DFT results

CsLiSe (space group P4/nmm, tetragonal)
functional: DFT-LDA
hole effective mass (harmonic mean over directions): 0.892 m₀
modulus of rigidity (Hill average): 14.62 GPa
Hill-averaged Young's modulus: 36.78 GPa
second-order elastic constant C11: 46.43 GPa
second-order elastic constant C12: 12.41 GPa

HfZr2SiO8 (space group I-42m, tetragonal), at 15 GPa
functional: GGA-PBEsol
atomic volume: 10.0 Å³/atom

CaHfTiPt2 (space group I-4m2)
functional: r²SCAN+SOC
density of electronic states g(E) within roughly 0.2 eV on either side of the Fermi level: 0.543 states/eV per atom

W6PtGa (space group Pm-3, cubic)
functional: GGA-PBEsol
atomic volume: 15.3 Å³/atom

M-type LuTaO4 (space group C2/c, monoclinic)
functional: r2SCAN meta-GGA
lattice parameter along the a axis: 6.917 Å
unit-cell parameter b: 10.83 Å
c lattice constant: 5.025 Å
theoretical density: 9.822 g/cc
average nearest-neighbor distance ⟨dNN⟩: 1.953 Å
conventional-cell β: 131.0 °
experimental value: LuTaO4 (phase not stated): density = 9.75 g/cm³

HfCuNi (space group I4mm, tetragonal)
functional: PET-OMat-S (machine-learned potential)
lowest ω_opt(Γ) (< 0 if imaginary): 161.7 cm⁻¹

Ni2GeSb (space group P-6m2)
functional: WC
average Fermi velocity: 6.145 10⁵ m/s

GaS (space group R-3m, rhombohedral)
functional: r²SCAN+D3(BJ)
remark: without LO-TO splitting
highest Γ-point phonon frequency: 367 cm⁻¹
experimental value: GaS (3R rhombohedral R-3m): highest zone-centre phonon = 362 cm⁻¹ (film, Raman)

ordered MgGeP0.5As1.5 (space group C2, monoclinic)
functional: GGA-PBEsol
atomic volume: 23.9 Å³/atom

CsCl-type KH (space group Pm-3m, cubic), -1.2% equibiaxial strain in (001)
functional: r2SCAN meta-GGA
theoretical density: 1.792 g/cc
average nearest-neighbor distance ⟨dNN⟩: 2.890 Å
shortest H–X distance (X in the first shell): 2.890 Å
maximum distance from H to its first-shell neighbors: 2.890 Å
out-of-plane strain normal to (001): -0.141 %
experimental value: unstrained KH (Fm-3m): density = 1470 kg/m³ (298 K)

Ca3NF3 (space group Pm-3m, cubic)
functional: PET-OMAD-S (machine-learned potential)
remark: without LO-TO splitting
highest Γ-point phonon frequency: 398 cm⁻¹

As2SSe2 (space group R-3m, rhombohedral), +3% equibiaxial strain in (0001)
functional: r²SCAN+D3(BJ)
lattice parameter along the a axis: 3.821 Å
c lattice constant: 26.95 Å
theoretical density: 4.970 g/cc
average nearest-neighbor distance ⟨dNN⟩: 2.650 Å
shortest Se–X distance (X in the first shell): 2.632 Å
maximum distance from Se to its first-shell neighbors: 2.632 Å

Rb2TlInBr4 (space group P2/m, monoclinic)
functional: DFT-LDA
remark: doubtful
hole effective mass (harmonic mean over directions): 2.050 m₀

rhombohedral As2Te3, +0.8% equibiaxial strain in (0001)
functional: DFT-LDA
atomic volume: 26.7 Å³/atom
experimental value: unstrained As2Te3 (C2/m): volume = 28.47 Å³/atom (diffraction)

Zr2Al (space group I4/mcm), +4.5% uniaxial strain along [100]
functional: MACE-MPA-0 (machine-learned potential)
remark: without LO-TO splitting
highest Γ-point phonon frequency: 243 cm⁻¹

Mn2PtSn (space group F-43m, cubic)
functional: PBEsol+SOC
remark: not the ground state
density of electronic states g(E) within roughly 0.2 eV on either side of the Fermi level: 1.562 states/eV per atom
maximum atom-resolved spin moment: 3.593 μ_B
magnitude of the largest atomic orbital magnetic moment: 0.060 μ_B

ordered SrTe0.25Se0.75 (space group R-3m, rhombohedral)
functional: GGA-PBEsol
atomic volume: 31.2 Å³/atom

Sr2CrO2Cl2 (space group I4/mmm)
functional: GGA-PBEsol
remark: not the ground state; without LO-TO splitting
highest Γ-point phonon frequency: 527 cm⁻¹

VZn3 (space group P63/mmc, hexagonal)
functional: HSE06 hybrid DFT
net spin moment: 0.34 μB/atom

Zr3Ir6Fe2Co (space group C2/m, monoclinic)
functional: optB88-vdW
density of electronic states g(E) within roughly 0.4 eV on either side of the Fermi level: 0.984 states/eV per atom
DOS spin polarization near EF: -21.28 %
maximum atom-resolved spin moment: 1.820 μ_B

NaHTe (space group P21/m, monoclinic)
functional: GGA-PBEsol
lowest ω_opt(Γ) (< 0 if imaginary): -135.7 cm⁻¹

Ag2SiTe3 (space group Cmc21, orthorhombic)
functional: HSE06 hybrid DFT
calculated energy band gap: 1.27 eV

B6N2P2SbAs (space group P1, triclinic)
functional: r2SCAN meta-GGA
atomic volume: 11.9 Å³/atom

RuCo2Ag (space group P3m1, trigonal), at 9 GPa
functional: GGA-PBEsol
atomic volume: 12.3 Å³/atom

orthorhombic perovskite MgGeO3
functional: GGA-PBEsol
remark: without LO-TO splitting
highest Γ-point phonon frequency: 738 cm⁻¹
experimental value: MgGeO3 (R-3): highest zone-centre phonon = 722 cm⁻¹ (powder, Raman and infrared spectroscopy)

AlP (space group P42/mnm, tetragonal)
functional: GGA-PBEsol
elastic Debye temperature θD: 426.3 K
experimental value: AlP (F-43m): Debye temperature = 687 K (300 K)

ordered W0.5Mo0.5Si2 (space group P4/mmm, tetragonal)
functional: HSE06 hybrid DFT
calculated energy band gap: 0.00 eV

ordered Cd0.2Zn0.8S0.8Se0.2 (space group R3m, rhombohedral)
functional: PET-MAD-S 1.6 (machine-learned potential)
B0: 68 GPa

VCo3Te4 (space group P-43m, cubic)
functional: r2SCAN meta-GGA
remark: without LO-TO splitting
highest Γ-point phonon frequency: 292 cm⁻¹

VTaGe4 (space group C2/m, monoclinic), at 5 GPa
functional: DFT-LDA
density of electronic states g(E) within roughly 0.2 eV on either side of the Fermi level: 0.336 states/eV per atom

K2MoOF5 (space group I4mm, tetragonal)
functional: optB88-vdW
remark: without LO-TO splitting
highest Γ-point phonon frequency: 938 cm⁻¹

CaAg2In (space group Fm-3m, cubic), at 3 GPa
functional: DFT-LDA
remark: without LO-TO splitting
highest Γ-point phonon frequency: 225 cm⁻¹